When orthorhombic Sn2Au2CuAg3 (space group Amm2, no. 38) is calculated with r2SCAN, the mean density of states in a window of roughly ±0.2 eV centred on EF is 0.250 states/eV per atom. We ran LDA on orthorhombic ordered In0.4Ga0.6P0.4As0.6 (space group Imm2, no. 44) (-3% uniaxial strain along [001]) (remark: doubtful: the gap is so narrow that the bands may be inverted) and found that its directionally averaged hole effective mass (harmonic mean) is 0.054 m_e. When Hf2TiN3 (space group P-3m1) is calculated with PBE, the atomic volume is 11.1 Å³/atom. When Zr2HfN3 (space group P-3m1) is calculated with MACE-MPA-0 (machine-learned potential), the incompressibility is 259 GPa. We ran LDA on monoclinic Ga3In2AlN6 (space group Cm, no. 8) (+1.5% uniaxial strain along [100], other dimensions held) and found that its conduction-band effective mass is 0.14 m_e. We ran PBEsol on tetragonal Ni6PdFe (space group P4/mmm, no. 123) (+1.5% biaxial strain in the (001) plane) (remark: doubtful) and found that its mean density of states in a window of roughly ±0.2 eV centred on EF is 1.165 states/eV per atom, its spin polarisation near the Fermi level is -67.31 %, its highest spin moment of any atom is 2.788 Bohr magnetons and its energy relative to the unstrained structure is 3.537 meV atom⁻¹. We ran PET-OMat-S (machine-learned potential) on hexagonal FeMnAs (space group P-62m, no. 189) and found that its atomic volume is 13.1 Å³/atom. As measured, it has a volume of 13.38 Å³/atom (diffraction). When cubic AgPdLi2 (space group Fm-3m, no. 225) is calculated with PET-MAD-S 1.6 (machine-learned potential), the lowest zone-center optical phonon frequency (negative if imaginary) is 115.5 1/cm. When monoclinic Be3CdSe2Te2 (space group Pm, no. 6) is calculated with BLYP+D3 (remark: doubtful: it includes the strain energy of another functional's geometry), the heat of formation is -0.47 eV atom⁻¹. We ran r2SCAN on trigonal Ga5InP3As3 (space group P3m1, no. 156) and found that its heat of formation is -0.45 eV atom⁻¹. We ran r2SCAN+rVV10 on trigonal elemental sulfur (space group P3121, no. 152) and found that its atomic volume is 24.6 Å³/atom. Experimentally, S (Fddd) has a volume of 25.52 Å³/atom (diffraction). We ran MACE-MPA-0 (machine-learned potential) on triclinic LaBN2 (space group P-1, no. 2) (-3% biaxial strain in the (010) plane) and found that its atomic volume is 12.5 Å³/atom. As measured, unstrained LaBN2 (P-1) has a volume of 12.64 Å³/atom (diffraction).